Calculated properties

## monoclinic FeMnP₂ (P2₁/m)
r²SCAN results
mean atomic volume: 11.8 Å^3/atom

## Ba2AgCoS4 (P21/m)
r2SCAN+rVV10 results
mean atomic volume: 24.2 Å^3/atom

## monoclinic BiAlB₂O₆ (C2)
HSE results
mean atomic volume: 14.3 Å^3/atom

## tetragonal VMgO₃ (I4₁/amd)
r2SCAN+U results
mean atomic volume: 13.9 Å^3/atom
measured: VMgO3 (Cmmm): volume = 13.88 Å³/atom (diffraction)

## hexagonal NiSe (P6₃/mmc)
r²SCAN results
mean atomic volume: 16.2 Å^3/atom

## orthorhombic CrTl₂Br₄ (Cmce)
r2SCAN+U results
mean atomic volume: 32.9 Å^3/atom

## cubic Bi₄Ni₅Sc₄ (P4̄3m)
GGA-PBE results
mean atomic volume: 19.3 Å^3/atom

## rhombohedral FeCoO₃ (R3c)
PBE+U results
mean atomic volume: 9.6 Å^3/atom

## monoclinic PtKAs (P2₁/c), no spin
r²SCAN results
mean atomic volume: 26.0 Å^3/atom

## tetragonal BeAg₂I₄ (I4̄2m)
r2SCAN+rVV10 results
mean atomic volume: 33.9 Å^3/atom

## trigonal TiSi₃O₈ (P3₂21)
HSE results
mean atomic volume: 14.8 Å^3/atom

## trigonal KNiAu₃C₆N₆ (P312)
r²SCAN results
mean atomic volume: 18.1 Å^3/atom